Calculated properties

r2SCAN+rVV10 gives Cs3As2Cl9 in #160 a magnetic moment of 0.00 μB/atom.

DFT-PBEsol gives CsSrRu4As4 in #123 an E_f of -0.53 eV per atom.

r2SCAN+rVV10 gives Ba3W2O9 in #167 a magnetic moment of 0.00 μB/atom.

HSEsol gives AgCuIn2Te4 in #82 an E_f of -0.39 eV per atom.

PBE+U predicts that Mn7O8 in #139 has a largest local moment of 4.15 μB, a magnetisation μ_0M of 0.00 T, an absolute spin polarisation at the Fermi level of 0.0 % and an energy by which FM order is favored over the best competing order of -54 meV per magnetic atom.

When Li2TiTeO6 (Pnn2) is measured, the band gap is 3.67 eV. r2SCANh gives Li2TiTeO6 in #146 a computed E_g (direct) of 4.30 eV, a crystallographic density D_x of 4.86 g/cm3 and a formation energy ΔE_cp relative to the most competing phases of 7 meV/atom.

DFT-HSE06 gives SrAl2Se2S2 in #5 a computed band-gap energy of 4.41 eV.

r2SCAN+U gives MnCrGeO6 in #33 an E_f of -1.90 eV per atom.

DFT-HSE06 predicts that Li2BeSe2 in P-4m2 has a mean atomic volume of 17.0 Å³/atom.

DFT-r2SCAN gives HfFeSb in #62 an E_f of -0.30 eV per atom.

DFT-r2SCAN gives YCu3Te3 in R-3 a mean atomic volume of 23.9 Å³/atom.

DFT-HSE06 gives lithium beryllium phosphate in #7 a computed E_g (direct) of 8.42 eV, a crystallographic density D_x of 2.67 g/cm3 and a formation energy ΔE_cp relative to the most competing phases of 7 meV/atom.

DFT-r2SCAN gives Mn2Ga3 in #83 a magnetic moment of 0.00 μB/atom.

r2SCAN+rVV10 gives LiNbO3-type FeScO3 a magnetic moment of 0.00 μB/atom.

Experiment gives SiP2 (phase not stated) a bulk modulus of 128.4 GPa (298 K). r2SCAN+rVV10 predicts that silicon diphosphide in #26 has a bulk modulus of 30 GPa.

DFT-r2SCAN predicts that Ca3Rh2Be2Si4 in Immm has a crystallographic density D_x of 3.89 g/cm3, a formation energy ΔE_cp relative to the most competing phases of 55 meV/atom, an E_coh of 4.60 eV per atom and an electronic DOS g(E_F) of 0.34 per eV per atom.